DFT results

Q: What does DFT-PBEsol give for monoclinic Zr2AuAg3K4S8 (#5) (remark: doubtful)?
A: The hole conductivity effective mass (directional harmonic mean) is 0.772 m_0.

Q: What does DFT-PBEsol give for rhombohedral strontium lead chloride (SrPbCl6) (#148)?
A: The shear modulus (VRH average) is 4.01 GPa, the Young's modulus (Voigt–Reuss–Hill average) is 9.82 GPa, the C11 is 4.47 GPa, the C12 is 1.10 GPa and the C13 is 5.80 GPa.

Q: What does AM05 give for cubic Pd-Ga compound Pd3Ga7 (#229) (remark: doubtful: it includes the strain energy of another functional's geometry)?
A: The formation energy per atom is -0.4 eV/atom.

Q: What does DFT (r2SCAN) give for orthorhombic AlScAgLiSe4 (#39)?
A: The computed band gap is 1.1 eV.

Task: estimate the PET-OMAD-S+D3(BJ) (machine-learned potential) result for monoclinic tantalum tin oxide (Ta2SnO6) (#15) (+1% uniaxial strain along [010]).
Answer: ΔE vs. the undeformed cell 0.575 meV per atom and axial stress under uniaxial loading (tensile positive) 1.450 GPa

Task: estimate the DFT-PBEsol result for MgZn3S2Te2 (R3m).
Answer: formation energy per atom -0.6 eV/atom

Q: What does DFT (r2SCAN) give for trigonal vanadium nickel silicide (VNi4Si5) (#156)?
A: The N(E) within ~0.2 eV of E_F is 0.421 states/eV per atom.

Task: estimate the r2SCAN+D3(BJ)-ATM result for ZrSnSSe3 (Cm) (+1.6% biaxial strain in the (100) plane, other dimensions held).
Answer: computed band gap 0.0 eV

Q: What does DFT-PBEsol give for tetragonal cobalt zirconium nitride (CoZr4N5) (#87) (remark: not the ground state; without LO-TO splitting)?
A: The maximum zone-center phonon frequency (no LO-TO splitting) is 557 cm⁻¹.

Q: What does MACE-MPA-0 (machine-learned potential) give for Ta7Pd6 (R-3m)?
A: The C44 is 54.38 GPa, the Poisson's ratio (Hill) is 0.349, the polycrystalline longitudinal sound velocity is 4.787 km s⁻¹, the speed of sound (shear waves, polycrystal) is 2.306 km s⁻¹ and the Debye temperature from elastic wave velocities is 302.1 K.

Task: estimate the DFT-PBEsol result for Cu3Au-type InNi3 (+5.4% shear strain between [110] and [001]).
Answer: magnetic moment per atom 0.2 μB/atom

Q: What does PET-OMat-S (machine-learned potential) give for rhombohedral Zr-Ti-V-Co compound ZrTiV3Co (#160)?
A: The incompressibility is 146 GPa.

Q: What does DFT (r2SCAN) give for monoclinic Ag-Ni-Sn compound AgNi3Sn3 (#8)?
A: The density is 8.788 g cm⁻³, the mean nearest-neighbor separation is 2.572 angstrom, the unit cell dimension a is 12.04 angstrom, the unit-cell parameter b is 4.025 angstrom, the length of lattice vector c is 5.274 angstrom and the conventional unit cell angle β is 108.8 degrees.

Task: estimate the QSGW result for trigonal SnSrTeO6 (#149).
Answer: computed band gap 6.4 eV

Task: estimate the PET-OMat-S (machine-learned potential) result for CaRhCoP2 (I-4m2) (at 12 GPa).
Answer: V/N 14 Å³ per atom

Q: What does r2SCAN-L give for NiIn4Ag (P4/mmm) (+0.5% biaxial strain in the (001) plane)?
A: The N(E) within ~0.2 eV of E_F is 0.419 states/eV per atom.

Q: What does GFN1-xTB (tight binding) give for orthorhombic In3PAs2 (#44) (+1.6% biaxial strain in the (001) plane)?
A: The V/N is 28 Å³ per atom.

Q: What does EAM (force field) give for orthorhombic W-Mo compound WMo (#67)?
A: The V/N is 16 Å³ per atom.

Experiment gives ZrGeO4 (I41/a) a bulk modulus of 238 GPa.
Task: estimate the MACE-MPA-0 (machine-learned potential) result for rhombohedral ZrGeO4 (#166).
Answer: incompressibility 212 GPa

Task: estimate the rev-vdW-DF2 result for tetragonal gallium hydride (Ga5H9) (#107).
Answer: optical absorption threshold at 10 per micron 2.750 eV, reflectance at 589 nm 18.24 %, real part of the complex refractive index at 589 nm 2.491, imaginary part of the refractive index at 589 nm 0.001, real part of the complex refractive index at 193 nm 1.810 and imaginary part of the refractive index at 193 nm 1.509

Task: estimate the SOGGA11 result for Cu2Au6In (Immm) (remark: doubtful: it relaxed to a cell whose proportions differ from the given one's by over 8%).
Answer: V/N 17 Å³ per atom

Task: estimate the HSEsol result for monoclinic W-Cr compound WCr10 (#12) (+1% biaxial strain in the (010) plane, other dimensions held).
Answer: N(E) within ~0.4 eV of E_F 0.448 states/eV per atom

Measurements on unstrained HgCl2 (Pnma) find a volume of 27.37 Å³/atom (diffraction).
Task: estimate the PET-OMat-S+D3(BJ) (machine-learned potential) result for orthorhombic mercury chloride (HgCl2) (#62) (+3% biaxial strain in the (100) plane).
Answer: V/N 29 Å³ per atom

Task: estimate the LDA+U+SOC result for orthorhombic UO2Br (#63) (+0.8% uniaxial strain along [100]).
Answer: magnetic moment per atom 0.1 μB/atom

Q: What does DFT (r2SCAN) give for rhombohedral magnesium lutetium tungsten oxide (Mg2LuWO6) (#146)?
A: The formation energy per atom is -2.9 eV/atom.

Task: estimate the r2SCAN-L result for dry ice (CO2) (at 2 GPa).
Answer: m_e* 0.75 m_0

Q: What does DD-r2SCANH give for tetragonal TiZrGe2O8 (#82) (-1.2% biaxial strain in the (001) plane)?
A: The computed band gap is 5.1 eV.

Task: estimate the HSE06+D3 result for C12H8O2S (C2/c) (at 1 GPa).
Answer: computed lowest direct bandgap 3.725 eV

Task: estimate the optB88-vdW result for hexagonal BiTeF (#186).
Answer: computed lowest direct bandgap 1.321 eV

Task: estimate the WC result for tetragonal AlZnCo2Cu2Ti2 (#115).
Answer: computed band gap 0.0 eV

Task: estimate the PBE0-1/3 result for Mg2AgH5 (Cmcm).
Answer: V/N 11 Å³ per atom

Task: estimate the SCAN+rVV10 result for cubic Ir-Al compound IrAl2 (#225).
Answer: N(E) within ~0.2 eV of E_F 0.393 states/eV per atom and Fermi-surface average of v_F 8.920 10⁵ m/s